Task: estimate the r²SCAN0, of the electrons alone, at long wavelengths result for monoclinic Ba2 O5 S1 (space group C2/m).
Answer: birefringence Δn 0.038 and optical index n 1.646

Task: estimate the B3LYP, of the electrons alone, at long wavelengths result for Ruddlesden-Popper Ba2PbO4 (space group I4/mmm).
Answer: birefringence Δn 0.032 and optical index n 2.089

Task: estimate the HSE06, of the electrons alone, at long wavelengths result for BaTiOF4 (space group Pbcn).
Answer: birefringence Δn 0.314 and optical index n 1.657

Q: What does HSEsol, of the electrons alone, at long wavelengths give for tetragonal Mg1 Na1 P1 S4 (space group I$\bar{4}$)?
A: The birefringence Δn is 0.022 and the optical index n is 1.870.

Task: estimate the r²SCANh, of the electrons alone, at long wavelengths result for Ruddlesden–Popper Ba$_{3}$Sn$_{2}$O$_{7}$.
Answer: birefringence Δn 0.013 and optical index n 1.981

Task: estimate the r²SCANh, of the electrons alone, at long wavelengths result for pyrochlore Bi$_{2}$Sn$_{2}$O$_{7}$ (space group Fd$\bar{3}$m).
Answer: birefringence Δn 0.000 and optical index n 2.264

Q: What does HSE06, of the electrons alone, at long wavelengths give for Bi2MoO6 (space group Aea2)?
A: The birefringence Δn is 0.096 and the optical index n is 2.281.

Q: What does HSE06, on the structure from r²SCAN+U, of the electrons alone, at long wavelengths give for monoclinic Gd2 O9 W2 (space group P2$_{1}$/c)?
A: The birefringence Δn is 0.111 and the optical index n is 2.111.

In experiments on Sc2O3 (Ia-3), the refractive index is 1.9943 (single crystal, at 589.3 nm, small-prism refractometry).
Task: estimate the r²SCAN, of the electrons alone, at long wavelengths result for cubic Sc2O3 (space group Ia-3).
Answer: birefringence Δn 0.000 and optical index n 2.064

Q: What does r²SCANh, of the electrons alone, at long wavelengths give for monoclinic B3 In1 O6 (space group C2)?
A: The birefringence Δn is 0.102 and the optical index n is 1.608.

Q: What does r²SCAN0, of the electrons alone, at long wavelengths give for rhombohedral In1 O6 Y3 (space group R$\bar{3}$)?
A: The birefringence Δn is 0.018 and the optical index n is 1.861.

Task: estimate the r²SCAN, of the electrons alone, at long wavelengths result for monoclinic Ag2 Be1 S4 Si1 (space group Pc).
Answer: birefringence Δn 0.073 and optical index n 2.417

Task: estimate the r²SCANh, of the electrons alone, at long wavelengths result for Ca3CdO4 (space group Cmmm).
Answer: birefringence Δn 0.013 and optical index n 1.927

Task: estimate the r²SCAN, of the electrons alone, at long wavelengths result for tetragonal Cd1 Mg1 P4 Si2 (space group I$\bar{4}$).
Answer: birefringence Δn 0.011 and optical index n 2.940

Task: estimate the r²SCANh, of the electrons alone, at long wavelengths result for cubic Ge3 P4 (space group P$\bar{4}$3m).
Answer: birefringence Δn 0.000 and optical index n 3.533

Task: estimate the r²SCAN, of the electrons alone, at long wavelengths result for monoclinic Ca1 Ge4 O9 (space group C2).
Answer: birefringence Δn 0.033 and optical index n 1.815

Task: estimate the r²SCANh, of the electrons alone, at long wavelengths result for HgBeSe2 (space group I-42d).
Answer: birefringence Δn 0.147 and optical index n 2.716

Task: estimate the r²SCAN+U, of the electrons alone, at long wavelengths result for trigonal Co2 Ga1 Li3 O6 (space group P$\bar{3}$m1).
Answer: birefringence Δn 0.441 and optical index n 2.164

Task: estimate the r²SCANh, of the electrons alone, at long wavelengths result for cubic O6 Sc3 Y1 (space group Ia$\bar{3}$).
Answer: birefringence Δn 0.000 and optical index n 1.987

Q: What does r²SCANh, of the electrons alone, at long wavelengths give for monoclinic S4 Si1 Sr2 (space group P2$_{1}$)?
A: The birefringence Δn is 0.008 and the optical index n is 2.052.

Task: estimate the r²SCAN, of the electrons alone, at long wavelengths result for ilmenite ZnSnO$_{3}$.
Answer: birefringence Δn 0.071 and optical index n 2.063

Measurements on HgSO4 (Pmn21) find a refractive index of 1.81 (at 589 nm, middle principal value).
Task: estimate the r²SCANh, of the electrons alone, at long wavelengths result for HgSO4 (space group Pmn21).
Answer: birefringence Δn 0.101 and optical index n 1.832

Q: What does r²SCANh, of the electrons alone, at long wavelengths give for Ga2SiTe (space group I-42d)?
A: The birefringence Δn is 0.031 and the optical index n is 3.379.

Q: What does r²SCANh, of the electrons alone, at long wavelengths give for triclinic O13 Ra1 Ti6 (space group P$\bar{1}$)?
A: The birefringence Δn is 0.081 and the optical index n is 2.291.

Task: estimate the r²SCAN, of the electrons alone, at long wavelengths result for HfSi2O6 (space group C2/c).
Answer: birefringence Δn 0.045 and optical index n 1.701

Q: What does r²SCANh, of the electrons alone, at long wavelengths give for monoclinic Ca1 La1 Mg1 O6 Ta1 (space group P2$_{1}$)?
A: The birefringence Δn is 0.039 and the optical index n is 1.987.

Task: estimate the r²SCAN, of the electrons alone, at long wavelengths result for Pb2TiO4 (space group P42/mbc).
Answer: birefringence Δn 0.048 and optical index n 2.408

Q: What does r²SCANh, of the electrons alone, at long wavelengths give for monoclinic Hf3 O12 Pb4 Ti1 (space group Pm)?
A: The birefringence Δn is 0.055 and the optical index n is 2.298.

Q: What does HSE06, of the electrons alone, at long wavelengths give for zircon-type ErVO$_{4}$?
A: The birefringence Δn is 0.175 and the optical index n is 1.943.

Task: estimate the HSEsol, of the electrons alone, at long wavelengths result for orthorhombic Ag1 Rb2 S4 Ta1 (space group Fddd).
Answer: birefringence Δn 0.254 and optical index n 1.932

Task: estimate the HSEsol, of the electrons alone, at long wavelengths result for MgHgSe2 (space group I-42d).
Answer: birefringence Δn 0.022 and optical index n 2.487

Task: estimate the HSE06, of the electrons alone, at long wavelengths result for monoclinic GaAlO3 (space group C2/m).
Answer: birefringence Δn 0.043 and optical index n 1.800